Computed values

Lu2Si2O7 [C2/m], on the lattice of Sc2Si2O7 / rev-vdW-DF2 (remark: doubtful) / direction-averaged hole mass m_h (harmonic mean) 1.803 mₑ
trigonal TiMo2ReS8 [P3m1] / DFT-r2SCAN / magnetic moment 0.07 μB per atom
2H-WSe2 / DFT (LDA) (remark: without LO-TO splitting) / highest phonon wavenumber at q = 0 (without LO–TO splitting) 310 cm-1 [measured: highest zone-centre phonon 310 cm⁻¹ (resonant Raman scattering)]
orthorhombic RuTiV2O8 [Imm2] / r2SCAN+D3(BJ)-ATM / volume per atom 10.1 Å³ per atom
monoclinic LiAgSe [P2_1], +0.5% biaxial strain in the (001) plane / PET-OMat-S+D3(BJ) (machine-learned potential) (remark: doubtful) / elastic strain energy 0.259 meV atom⁻¹ / average in-plane normal stress (+ tensile, − compressive) 0.458 GPa
SnSSe, two-dimensional (2D) nanosheet, +1.5% biaxial strain in its plane / PBE+SOC (remark: doubtful) / direction-averaged hole mass m_h (harmonic mean) 0.344 mₑ
tetragonal FeCo2Ni [P4/mmm], +0.5% biaxial strain in the (100) plane / revTPSS / electronic DOS in a window of about ±0.2 eV centered on the Fermi energy 0.810 states/eV per atom / average electron speed at the Fermi level 3.443 10⁵ m/s / spin polarisation in the vicinity of the Fermi level -62.66 % / maximum spin magnetic moment on a single atom 2.654 μB
orthorhombic SnO2 [Pbca] / DFT-PBE / volume per atom 13.2 Å³ per atom [measured: SnO2 (P42/mnm): volume 11.97 Å³/atom (diffraction)]